InSb3Se3Te3 (Pm)
functional: r2SCAN+rVV10
a-axis lattice constant: 7.172 Å
lattice parameter b: 4.150 Å
unit cell dimension c: 10.21 Å
calculated density: 6.148 g/cc
average distance from each atom to its closest neighbor: 2.839 Å
conventional unit cell angle β: 102.2 deg

LaAlSeS (Pm)
functional: WC
formation energy per atom: -1.46 eV/atom

zinc-blende HgSe (F-43m, no. 216), (110) plane strained biaxially by +2%
functional: PET-OMat-S (machine-learned potential)
remark: without LO-TO splitting
top zone-centre optical mode: 109 cm-1
measured: unstrained HgSe (F-43m): highest zone-centre phonon 133 cm⁻¹ (90 K, Raman scattering)

monoclinic Ta6O (C2/m, no. 12)
functional: r2SCAN meta-GGA
minimum optical phonon frequency ω_min at the Γ point (imaginary modes negative): 98.70 cm-1

rhombohedral Cd5S3SeTe (R3m, no. 160)
functional: r2SCAN meta-GGA
calculated density: 5.150 g/cc
average distance from each atom to its closest neighbor: 2.593 Å
a-axis lattice constant: 4.287 Å
unit cell dimension c: 52.55 Å
avg. NN distance at the Cd site (4 neighbors): 2.630 Å

TaNi2Al (Fm-3m), +1% biaxial strain in the (001) plane
functional: AM05
minimum optical phonon frequency ω_min at the Γ point (imaginary modes negative): 127.6 cm-1

tetragonal Cs2CdCl2Br2 (I4/mmm, no. 139)
functional: HSE06 hybrid DFT
minimum optical phonon frequency ω_min at the Γ point (imaginary modes negative): 37.76 cm-1

trigonal Ga2Al2P3Sb (P3m1, no. 156)
functional: r2SCANh
calculated smallest direct gap: 0.640 eV

Co4Al3Ge (Pmmm)
functional: r2SCAN meta-GGA
density of states within about 0.4 eV of the Fermi energy: 0.383 states/eV per atom
spin polarization near E_F: 46.15 %
largest atomic spin magnetic moment: 0.643 μ_B

trigonal LiYSeTe (P3m1, no. 156)
functional: DD-PBE0
calculated E_g: 2.59 eV

tetragonal CsRbCaH4 (I4mm, no. 107)
functional: GGA-PBEsol
remark: without LO-TO splitting
top zone-centre optical mode: 1119 cm-1

NiSi (Pmmn), +2.25% shear strain between [001] and [010]
functional: PET-OMat-S (machine-learned potential)
ΔE vs. the undeformed cell: 2.066 meV/atom
stress in shear: 2.581 GPa

tetragonal Si4C3Ge (I-42m, no. 121), +1.6% [001] uniaxial strain
functional: r2SCAN meta-GGA
V/N: 12.6 A^3/atom

rhombohedral Ga4AlP2As3 (R3m, no. 160)
functional: HSE06 hybrid DFT
a-axis lattice constant: 3.957 Å
unit cell dimension c: 48.48 Å
calculated density: 4.492 g/cc
average distance from each atom to its closest neighbor: 2.404 Å
smallest first-neighbour distance of phosphorus: 2.368 Å
longest P bond length in the first coordination shell: 2.404 Å

C54-TiSi2, -1.2% [001] uniaxial strain
functional: HSE06 hybrid DFT
calculated E_g: 0.00 eV
measured: unstrained TiSi2 (face-centred orthorhombic, Fddd): band gap 0 eV (a metal, no gap)

trigonal SrPbTeO6 (P312, no. 149)
functional: GGA-PBEsol
K_0: 86 GPa

monoclinic Sb2S3 (P2_1/m, no. 11)
functional: MACE-MPA-0 (machine-learned potential)
remark: doubtful: it relaxed to a cell whose proportions differ from the given one's by over 8%
formation energy per atom: -0.22 eV/atom
measured: Sb2S3 (amorphous): formation enthalpy -147 kJ/mol (298 K)

Zr8CuAgGa2 (P422)
functional: r2SCAN meta-GGA
density of states within about 0.4 eV of the Fermi energy: 1.043 states/eV per atom
largest normal-mode wavenumber at the simulation cell's Brillouin-zone center: 260.6 cm-1
ΔH_mix relative to Zr4CuGa (I422) and Zr4AgGa (I422): -0.686 meV/atom

cubic Al4AsBi3 (P-43m, no. 215)
functional: PBEsol+D3
remark: doubtful: it includes the strain energy of another functional's geometry
formation energy per atom: 0.02 eV/atom

half-Heusler TiPtGe, +0.75% [110] uniaxial strain
functional: r2SCAN meta-GGA
minimum optical phonon frequency ω_min at the Γ point (imaginary modes negative): 194.1 cm-1
mean clamped-ion dielectric constant: 17.50
n_avg (long-wavelength limit, mean over directions): 4.184

CaLaAsS (R3m)
functional: r2SCAN meta-GGA
formation energy per atom: -2.07 eV/atom

Ni2PdPt3Sb6 (R-3)
functional: HSE06 hybrid DFT
density of states within about 0.4 eV of the Fermi energy: 0.365 states/eV per atom
largest normal-mode wavenumber at the simulation cell's Brillouin-zone center: 215.6 cm-1
ΔH_mix relative to NiPtSb2 (P-3m1) and PdPtSb2 (P-3m1): 12.80 meV/atom

trigonal Se, (10-10) plane strained biaxially by -1.5%
functional: HSE06+D3
V/N: 29.3 A^3/atom
measured: unstrained Se (P3121): volume 27.26 Å³/atom (diffraction)

rhombohedral HgCd4S2Te3 (R3m, no. 160)
functional: r2SCAN+rVV10
remark: doubtful: it includes the strain energy of another functional's geometry
formation energy per atom: -0.52 eV/atom

Bi2O2ClBr (P4mm)
functional: r2SCAN meta-GGA
V/N: 20.6 A^3/atom

K3H2Br (P-3m1)
functional: SevenNet-0 (machine-learned potential)
second-order elastic constant C44: 11.58 GPa
isotropic Poisson ratio (VRH): 0.233
longitudinal sound velocity v_l (polycrystalline): 3.763 km/s
polycrystalline shear wave velocity: 2.221 km/s
Debye temperature (elastic): 241.1 K

tetragonal ZrGaAl (P4/nmm, no. 129)
functional: r2SCAN meta-GGA
V/N: 17.8 A^3/atom

ZrHfNbN3 (P3m1)
functional: MACE-MPA-0 (machine-learned potential)
K_0: 275 GPa

tetragonal Cr4Zn (I4/m, no. 87)
functional: MACE-MPA-0 (machine-learned potential)
minimum optical phonon frequency ω_min at the Γ point (imaginary modes negative): 112.2 cm-1

Nb2MnVPt4 (Cmmm)
functional: HSE06 hybrid DFT
V/N: 15.4 A^3/atom

tetragonal Rb2In2PbSn (P4mm, no. 99), shear strain of +5.4% between the [001] and [110] directions
functional: r2SCAN meta-GGA
remark: without LO-TO splitting
top zone-centre optical mode: 137 cm-1

Fr2AsCl5 (I4mm), +0.75% biaxial strain in the (001) plane
functional: r2SCAN+SOC
V/N: 37.1 A^3/atom